Calculated properties

crystal, space group, case, theory, remark, vacuum work function [eV], observed
(100)-oriented AgCuAu2Sn2 surface, "Immm, orthorhombic", t_film = 6.1 Å, DFT (PBE), -, 4.3, -
(010)-oriented FeCoB2 surface, "Amm2, orthorhombic", t_film = 8.6 Å, DFT (PBE), -, 4.7, -
MgAg3, -, "(111) film, about 7 Å thick, with Cd for the outermost Mg", DFT-LDA, -, 4.6, -
(110)-oriented PdSn4 surface, "Ccce, orthorhombic", t_film = 8.6 Å, r2SCAN meta-GGA, -, 4.3, -
RuCoGa2, P4/mmm, "(110) surface, 8.2 Å film", DFT (PBE), -, 4.8, -
Ni2TlS2, -, "(101) slab, approximately 7 Å thick", DFT (PBEsol), -, 4.9, -
(001)-oriented copper surface, -, t_film = 8.9 Å, DFT (PBEsol), -, 4.6, "work function 4.59 eV (fcc, single crystal, (001) face)"
Rh, -, "(111) film, about 11 Å thick, with Au for the outermost Rh", DFT-LDA, -, 5.4, -
(11-20)-oriented anti-CdCl2-type yttrium hypocarbide surface, -, t_film = 8.9 Å, DFT-LDA, -, 2.9, "Y2C (R-3m): work function 2.9 eV (polycrystal, photoelectron spectroscopy)"
(0001)-oriented hexagonal niobium disilicide surface, -, t_film = 11.0 Å, DFT (PBE), -, 4.1, NbSi2 (P6222): work function 4.19 eV (298 K)
(100)-oriented HfCoNiSi2 surface, "I-4m2, tetragonal", t_film = 7.4 Å, PBE+rVV10L, -, 4.5, -
(10-10)-oriented LaPd2Zn surface, "P6_3/mmc, hexagonal", t_film = 11.4 Å, DFT (PBEsol), -, 3.4, -
(110)-oriented TaTiC2 surface, "P4/mmm, tetragonal", t_film = 11.0 Å, DFT (PBEsol), -, 3.8, -
(001)-oriented orthorhombic platinum monosilicide surface, -, t_film = 11.8 Å, r2SCAN meta-GGA, -, 4.8, PtSi (Pnma): work function 5.4 eV (300 K)
ZrTi2N2O, I4mm, "(110) surface, 8.7 Å film", DFT (PBEsol), -, 2.4, -
IrCoSi2, -, "(001) film, about 9 Å thick", DFT (PBE), -, 4.7, -
(100)-oriented SrCu2Sb2 surface, "P4/nmm, tetragonal", t_film = 6.8 Å, DFT (PBEsol), -, 4.1, -
(10-10)-oriented Zr2TiN3 surface, "P-3m1, trigonal", t_film = 8.2 Å, DFT (PBE), -, 3.1, -
(100)-oriented LaPd2Ge2 surface, "I4/mmm, tetragonal", t_film = 6.5 Å, r2SCAN meta-GGA, -, 3.9, -
tetragonal WSi2, I4/mmm, "(110) surface, 9.0 Å film", DFT-LDA, -, 4.6, WSi2 (I4/mmm): work function 4.62 eV
(001)-oriented W2Mo surface, "Fmmm, orthorhombic", t_film = 6.7 Å, DFT (PBEsol), -, 5.0, -
HfWNi4, -, "(100) slab, ~8 Å thick ({001} of the parent tetragonal lattice), outermost Ni replaced by Pt", WC, -, 5.2, -
(0001)-oriented Fe2Ni surface, "P-3m1, trigonal", t_film = 4.8 Å, DFT (PBEsol), -, 4.2, -
(100)-oriented LiBe2PbGe surface, "P4/nmm, tetragonal", t_film = 3.9 Å, DFT (PBE), -, 4.2, -
Ta5Nb, P2/m, "(100) surface, 5.7 Å film", DFT (PBEsol), -, 3.8, -
ZrSeS2, -, "Ta_{Zr} (next to 4 S and 4 Se) in a sheet, site fraction 1/8", r2SCAN meta-GGA, doubtful, 5.0, -
(100)-oriented Ag2CuSn surface, "Pmn2_1, orthorhombic", t_film = 6.9 Å, DFT (PBE), -, 4.3, -
RuNiSi2, Pmn21, "(010) surface, 10.9 Å film", DFT-LDA, -, 4.7, -
(111)-oriented metallic silver surface, -, t_film = 18.7 Å, DFT (PBEsol), -, 4.5, "work function 4.53 eV (single crystal, (111) face, recommended from several methods)"
(111)-oriented L12-ordered CuAu3 surface, -, t_film = 9.2 Å, PBE+D3, -, 5.0, -
NiZn, -, "(110) film, about 8 Å thick", DFT (PBE), -, 4.5, -
NiCuAl, Imm2, "(100) surface, 5.5 Å film", DFT (PBE), -, 4.3, -